Computed values

| Crystal | Symmetry | Theory | B0 [GPa] | experiment |
|---|---|---|---|---|
| tetragonal ordered Ta0.5Nb0.5C | #123 | PET-OMat-S (machine-learned potential) | 301 | - |
| Pd4Se4Te3S | P1 | PET-OMAD-S (machine-learned potential) | 87 | - |
| trigonal Pd5Ni | #164 | MEAM (force field) | 193 | - |
| orthorhombic ZnInAlO4 | #74 | SevenNet-l3i5 (machine-learned potential) | 160 | - |
| trigonal Al6As2PSb3 | #157 | GGA-PBE | 58 | - |
| zinc-blende gallium arsenide | - | GGA-PBE | 60 | bulk modulus 74.8 GPa (single crystal, 300 K, from single-crystal elastic constants) |
| tetragonal ordered Sn0.5Ge0.5S2 | #82 | PET-OMat-S (machine-learned potential) | 14 | - |
| orthorhombic Ta2VCN2 | #38 | MACE-MPA-0 (machine-learned potential) | 267 | - |
| tetragonal ZrTaC2 | #123 | PET-OMAD-S (machine-learned potential) | 262 | - |
| monoclinic Pb6S5Se | #10 | MACE-MPA-0 (machine-learned potential) | 49 | - |
| MgHgIn4S8 | F-43m | PET-MAD-S 1.6 (machine-learned potential) | 71 | - |
| rhombohedral ScAlIn2O6 | #146 | SevenNet-l3i5+D3(BJ) (machine-learned potential) | 177 | - |
| rhombohedral Mn2Fe3Co3 | #166 | PET-OMat-S (machine-learned potential) | 161 | - |
| Cd2Zn8S8TeSe | Pm | PET-MAD-S 1.6 (machine-learned potential) | 66 | - |
| 3C-gallium phosphide | - | GGA-PBEsol | 85 | bulk modulus 88.7 GPa |
| trigonal GeSi4C | #156 | GGA-PBE | 97 | - |
| tetragonal ordered In0.5Ga0.5N | #115 | SevenNet-l3i5 (machine-learned potential) | 147 | - |
| tetragonal ordered Sc0.5In0.5N | #141 | PET-MAD-S 1.6 (machine-learned potential) | 194 | - |
| trigonal Cd6Mg5HgS6Te6 | #157 | PET-OMat-S+D3(BJ) (machine-learned potential) | 44 | - |
| hexagonal TaV2C3 | #190 | PET-OMat-S (machine-learned potential) | 294 | - |
| CaF2-type nickel disilicide | - | GGA-PBE | 141 | - |
| orthorhombic NiRhCuAl | #25 | MACE-MPA-0 (machine-learned potential) | 163 | - |
| tetragonal AgCuIn4 | #97 | GGA-PBEsol | 72 | - |
| monoclinic In5GaAs2P4 | #6 | MACE-MPA-0+D3(BJ) (machine-learned potential) | 68 | - |
| rhombohedral ordered Si0.5Ge2.5N4 | #166 | MACE-MPA-0 (machine-learned potential) | 206 | - |
| rhombohedral Zn2PI | #160 | SevenNet-l3i5+D3(BJ) (machine-learned potential) | 41 | - |
| orthorhombic Cs2Rb3KBr6 | #65 | SevenNet-l3i5 (machine-learned potential) | 14 | - |
| rock-salt calcium selenide | - | GGA-PBEsol | 52 | bulk modulus 51 GPa |
| cubic YCu | #221 | SevenNet-l3i5 (machine-learned potential) | 69 | bulk modulus 70.5 GPa (single crystal, from single-crystal elastic constants) |
| orthorhombic Pb6SeSTe4 | #65 | MACE-MPA-0 (machine-learned potential) | 39 | - |
| rhombohedral Y2ScAlN4 | #160 | PET-OMAD-S (machine-learned potential) | 185 | - |
| Ac4O4Br3Cl | I4mm | GGA-PBEsol | 63 | - |